With GGA-PBEsol, we obtain for MoSi2C3 (space group P3m1) a volume per atom of 11 Å3/atom. Measurements on CdS (F-43m) find a volume of 24.81 Å³/atom (diffraction). Calculations on CdS (space group P6_3mc) with LAK yield a volume per atom of 27 Å3/atom. Calculations on Zn2SSe (space group P-4m2) with PET-OMat-S (machine-learned potential) yield a volume per atom of 22 Å3/atom. With PET-OMat-S (machine-learned potential), we obtain for TiMoN2 (space group P-6) a volume per atom of 11 Å3/atom. Measurements on unstrained LaPb3 (Pm-3m) find a volume of 30.16 Å³/atom (diffraction). With DFT-LDA, we obtain for L12 LaPb3 (space group Pm-3m) (-1% biaxial strain in the (001) plane) a volume per atom of 28 Å3/atom. Calculations on Bi2Cr4O11 (space group C2/m) with PBE+U yield a volume per atom of 12 Å3/atom. Calculations on W3MoS6Te2 (space group Pm) (+1.5% (001) biaxial strain) with PBE+D3(BJ) yield a volume per atom of 20 Å3/atom. With DFT-LDA, we obtain for Ni4GeSi3 (space group Amm2) (+0.75% (001) biaxial strain) a volume per atom of 11 Å3/atom. Calculations on CsKCa2P2 (space group Pmmm) with PET-MAD-S 1.6 (machine-learned potential) yield a volume per atom of 36 Å3/atom. Calculations on ZnSiP2 (space group P3m1) with PET-MAD-S 1.6 (machine-learned potential) yield a volume per atom of 19 Å3/atom. When Cs2AgInCl6 (Fm-3m) is measured, the volume is 28.68 Å³/atom (213 K, diffraction). With PET-OMAD-S (machine-learned potential), we obtain for Cs2AgInCl6 double perovskite (space group Fm-3m) a volume per atom of 28 Å3/atom. With EAM (force field), we obtain for TiTaAl2 (space group Pmmm) (at p = 6 GPa) (remark: doubtful: it relaxed to a cell whose proportions differ from the given one's by over 8%) a volume per atom of 17 Å3/atom. Calculations on SnGeSi14 (space group P-42m) with GGA-PBEsol yield a volume per atom of 21 Å3/atom. With GGA-PBEsol, we obtain for Fe5CoNi2B8 (space group Pm) (uniaxial strain ∥ [100]: -2%) a volume per atom of 8 Å3/atom. Calculations on Mg3ZnSe4 (space group R-3m) with PET-OMat-S (machine-learned potential) yield a volume per atom of 21 Å3/atom. With PET-OMAD-S (machine-learned potential), we obtain for TiTaAl4 (space group Amm2) a volume per atom of 16 Å3/atom. Calculations on VSi3 (space group Pm-3n) with PW91 yield a volume per atom of 14 Å3/atom. Calculations on Nb2WMoSe8 (space group Pmm2) (uniaxial strain ∥ [001]: -0.75%) with GFN1-xTB (tight binding) yield a volume per atom of 18 Å3/atom. With optB88-vdW, we obtain for SnMoS3Se (space group P3m1) a volume per atom of 22 Å3/atom. Calculations on Ni3Ge2 (space group P-6m2) with PET-OMat-S (machine-learned potential) yield a volume per atom of 13 Å3/atom. With PBE+U, we obtain for Mg4V6WO16 (space group I-43m) a volume per atom of 15 Å3/atom. Calculations on LuScSi2O7 (space group C2) (at p = 2 GPa) with SevenNet-0+D3(BJ) (machine-learned potential) yield a volume per atom of 12 Å3/atom. Calculations on Ti4AlSiC2 (space group Pm) (at p = 20 GPa) with GGA-PBEsol yield a volume per atom of 12 Å3/atom. In the lab, unstrained TiO2 (P42/mnm) shows a volume of 10.39 Å³/atom (diffraction). Calculations on alpha-PbO2-type TiO2 (+1.2% (010) biaxial strain) with Buckingham (force field) yield a volume per atom of 10 Å3/atom.